Simulation summary

formula  space group  case  functional  result  observed
W₂CoNiSi₈  P2/m  -  PET-OMat-S (machine-learned potential)  energy of formation -0.1 eV per atom  -
HfMoN₂  P-3m1  [1-100] axis strained uniaxially by +0.75%  GGA-PBEsol  density of states within about 0.2 eV of the Fermi level 0.279 states/eV per atom  -
ordered PdGe₀.₅Si₀.₅  Pmn2₁  -  GGA-PBEsol  lattice constant a 3.499 Å; lattice constant b 5.660 Å; lattice constant c 6.149 Å; density 8.552 g/cm³; mean distance to the nearest neighbour 2.460 Å  -
wurtzite zinc monosulfide  P6₃mc  -  DFT-LDA  elastic constant C33 165.0 GPa; elastic constant C44 30.60 GPa; Poisson's ratio (Hill average) 0.314; longitudinal speed of sound in a polycrystal 5.598 km/s; transverse speed of sound in a polycrystal 2.914 km/s; elastic Debye temperature 365.7 K  C33 140 GPa (single crystal, ultrasonic), C44 28.6 GPa, Poisson's ratio 0.31 (single crystal); ZnS (F-43m): transverse speed of sound 2.78 km/s (from the shear modulus and density); ZnS (phase not stated): Debye temperature 315 K (calorimetric, limit T to 0 K); ZnS (sphalerite, F-43m): longitudinal speed of sound 5.38 km/s
BiSbSeTe₂  R3m  under uniaxial strain of +2.4% in the [0001] direction, other dimensions fixed  HSE06@PBE  theoretical band gap 0.2 eV  -
Mg₂ZnCl₆  C2/m  under biaxial strain of +1% in the (100) plane  PBE+D3(BJ)  lowest optical phonon at the zone centre (negative if imaginary) 77.62 cm⁻¹; mean electronic relative permittivity 3.067; long-wavelength refractive index (mean over directions) 1.751  -
HfAg₃  Pm-3m  -  r2SCAN+rVV10  density of states within about 0.2 eV of the Fermi level 1.038 states/eV per atom; mean Fermi velocity 3.643 10⁵ m/s; shear modulus (Hill average) 27.34 GPa; Young's modulus (Hill average) 76.32 GPa; elastic constant C11 138.5 GPa; elastic constant C12 113.5 GPa  -
HfNbGe₂Si₂  C2  -  rSCAN  density of states within about 0.2 eV of the Fermi level 0.270 states/eV per atom  -
Hf₂Ta  P-3m1  -  GGA-PBEsol  density of states within about 0.2 eV of the Fermi level 1.256 states/eV per atom  -
BiSbTe2  P3m1  -  PBE+D3(BJ)  volume 32 Å³ per atom  -
NbW₂Mo  Pm  at 4 gigapascals  MACE-MPA-0 (machine-learned potential)  volume 16 Å³ per atom  -
K₅AgSe₃  P-62m  under biaxial strain of -1.5% in the (0001) plane  PET-OMat-S (machine-learned potential)  energy relative to the unstrained cell 2.758 meV/atom; mean in-plane stress, positive in tension -0.821 GPa  -
Hf₆ZrTaN₈  Fmm2  under biaxial strain of +1% in the (100) plane  GGA-PBEsol  longest distance from N to its first shell of neighbours 2.288 Å; strain normal to the (100) plane -0.535 %  -
γ-titanium monoaluminide  P4/mmm  at 6 gigapascals  GGA-PBE  change in volume -4.680 %  -
ZrTa4W3C8  R3m  -2.4% biaxial strain in the (0001) plane  TPSS  density of states within about 0.4 eV of the Fermi level 0.368 states/eV per atom; mean in-plane stress, positive in tension -13.64 GPa  -
simple cubic elemental antimony  -  -  GGA-PBE  volume 30 Å³ per atom  volume 31.55 Å³/atom (diffraction)
titanium orthosilicate  Cmmm  -  DFT-LDA  elastic Debye temperature 948.7 K  -
Hf3ZrO8  Amm2  +2% uniaxial strain along [001]  GGA-PBEsol  theoretical smallest direct gap 4.540 eV  -
AgSbCl4  C2/m  +1% biaxial strain in the (100) plane  PBE0  theoretical band gap 3.5 eV  -
ZnPbS₂  Pmmn  -  vdW-DF-cx  theoretical smallest direct gap 1.071 eV  -
NaSr3BiO6  R-3c  +2.4% uniaxial strain along [1-100], other dimensions held  GGA-PBE  mean electron mass 0.44 electron masses  -
SrAl₂ZrO₆  P4/mmm  -  MACE-MPA-0+D3(BJ) (machine-learned potential)  shear modulus (Hill average) 133.8 GPa; Young's modulus (Hill average) 326.6 GPa; elastic constant C11 345.5 GPa; elastic constant C12 134.8 GPa; elastic constant C13 103.0 GPa; elastic constant C33 378.7 GPa  -
AgInOS  P3m1  at 1 gigapascals  PET-OMat-S (machine-learned potential)  volume 20 Å³ per atom  -
wolfram  -  -  PET-OMat-S (machine-learned potential)  longitudinal speed of sound in a polycrystal 5.057 km/s; transverse speed of sound in a polycrystal 2.743 km/s; elastic Debye temperature 360.3 K  longitudinal speed of sound 5410 m/s (polycrystal, drawn), transverse speed of sound 2.89 km/s (ultrasonic), Debye temperature 310 K (3-layer polytype, calorimetric, fitted where Cm = half of 3R)